Computed values

formula & space group & system & experiment & theory & remark & result \\
\hline
CsZnP & P-6m2 & [1-100] axis strained uniaxially by -0.8% & - & vdW-DF2 & - & harmonic average of the effective mass of holes over crystal directions 0.218 m_e; elastic strain energy 0.411 meV atom⁻¹; uniaxial stress (tension positive) -0.568 GPa \\
Ni2In-type SrF2 & P63/mmc & at 12 GPa & SrF2 (Fm-3m) at ambient pressure: volume = 15.54 Å³/atom (diffraction) & HSE & - & volume per atom 12.5 Å^3/atom \\
L10 NiFe & - & +6.75% shear deformation between [001] and [110] & unstrained Fe0.5Ni0.5 (alloy, Fm-3m): saturation moment per atom = 1.56 μB (single crystal, 300 K, disordered, volume magnetization) & HSE12s & - & total magnetic moment per atom 2.00 μ_B/atom \\
AuSi4Sb2 & C2/m & - & - & HSE & - & average DOS within approximately ±0.2 eV of the Fermi level 0.232 states/eV per atom \\
Cu2GeS3 & Imm2 & - & - & GGA-PBEsol & - & volume per atom 18.1 Å^3/atom \\
In2CS & P-4m2 & - & - & r²SCAN & - & formation energy from the elements 0.02 eV per atom \\
ordered CsSn0.5Ge0.5I3 & R3m & [11-20] axis strained uniaxially by +2% & CsSn0.5Ge0.5I3 (alloy, R3m): band gap = 1.5 eV (film, optical absorption) & HSE06@PBE & - & computed minimum vertical band gap 0.565 eV \\
LaNiSi & I41md & - & - & HISS & - & volume per atom 20.3 Å^3/atom \\
TaOsAgO6 & P312 & (0001) biaxial strain, ε∥ = +2%, ε⊥ = 0 & - & PET-OMat-S (machine-learned potential) & - & elastic strain energy 8.715 meV atom⁻¹; average in-plane normal stress (+ tensile, − compressive) 5.144 GPa \\
1T-NbTe2 & - & - & - & r2SCAN+D3(BJ) & - & formation energy from the elements -0.50 eV per atom \\
Al4BP5 & I-4m2 & at the lattice parameters of Ga4BP5 & - & GGA-PBEsol & - & compression modulus 104 GPa \\
Ag5Se2Cl & C2/m & (001) biaxial strain, ε = +2.4% & - & r²SCAN & - & harmonic average of the effective mass of holes over crystal directions 0.713 m_e; elastic strain energy 6.069 meV atom⁻¹; average in-plane normal stress (+ tensile, − compressive) 1.907 GPa \\
BaZn2As2 & P-3m1 & (0001) biaxial strain, ε = +2% & - & TPSSh & - & lowest photon energy hν with α ≥ 10 μm⁻¹ 1.938 eV; reflectivity R(λ = 589 nm) 39.54 %; 589 nm refractive index 4.256; k at 589 nm 0.729; 193 nm refractive index 1.406; k at 193 nm 2.377 \\
Sc5RhZn4 & P4/mmm & - & - & MS2 & doubtful: it includes the strain energy of another functional's geometry & formation energy from the elements -0.50 eV per atom \\
GaAs & Cmcm & - & GaAs (phase not stated): band gap = 1.42 eV (crystalline material) & GGA-PBEsol & - & computed band gap 0.00 eV \\
ordered GaSb0.25As0.75 & Cmc21 & - & - & PET-OMat-S+D3(BJ) (machine-learned potential) & - & formation energy from the elements -0.22 eV per atom \\
YScAu2Cd2 & P4/mmm & - & - & LDA & - & computed band gap 0.00 eV \\
SnS & P63/mmc & P = 1.5 GPa & SnS (α, herzenbergite) at ambient pressure: band gap = 1.1 eV (bulk) & HSE & - & computed band gap 0.00 eV \\
Ni4Sn3Sb & C2/c & - & - & LDA & doubtful: it includes the strain energy of another functional's geometry & formation energy from the elements -0.23 eV per atom \\
ZrPt6Cu & P4/mmm & at 8 GPa & - & EAM (force field) & - & volume per atom 14.9 Å^3/atom \\
MnCo4Al2Cd & Pmmm & - & - & GGA-PBEsol & - & volume per atom 12.0 Å^3/atom \\
CsSnF3 & R3c & at the lattice parameters of CsPbF3 & - & LAK & - & harmonic average of the effective mass of holes over crystal directions 1.112 m_e \\
CSe2 & Pa-3 & P = 3 GPa & - & r2SCAN+rVV10 & - & lowest q = 0 optical phonon frequency ν_opt (minus sign if imaginary) 38.90 cm⁻¹ \\
Zr4NbC4 & I4/m & - & - & GGA-PBEsol & - & formation energy from the elements -0.81 eV per atom \\
ordered Na0.5Li0.5VS2 & P-3m1 & - & - & TM & - & harmonic average of the effective mass of holes over crystal directions 1.078 m_e \\
K3AsS4 & I-43m & - & - & GGA-PBEsol & - & volume per atom 27.3 Å^3/atom \\
HfFeRhIn & P-42m & - & - & r²SCAN & - & formation energy from the elements -0.40 eV per atom \\
MnCo & Pm-3m & [001] axis strained uniaxially by +4.5% & - & PBEsol+DMFT & - & long-time d-shell moment in the paramagnet (maximum over sites) 3.131 μB; largest instantaneous d-shell moment m_inst 3.390 μB \\
Ni4AuAgIn6 & P2/m & - & - & GGA-PBEsol & - & formation energy from the elements -0.14 eV per atom \\
MgCu2SiSe4 & Pmn21 & (010) biaxial strain, ε = +1.5% & - & GGA-PBEsol & - & average electron effective mass 0.12 m_e \\
PdCu15 & P-6m2 & - & - & EAM (force field) & - & elastic tensor component C44 25.20 GPa; νH 0.369; vL (polycrystal) 4.571 km/s; transverse elastic wave velocity in the polycrystal 2.083 km/s; θD from the mean sound velocity 303.8 K \\
ordered Ta0.5Nb0.5Co2 & P63mc & opposite spins on successive (11-20) layers & - & GGA-PBEsol & - & volume per atom 12.2 Å^3/atom \\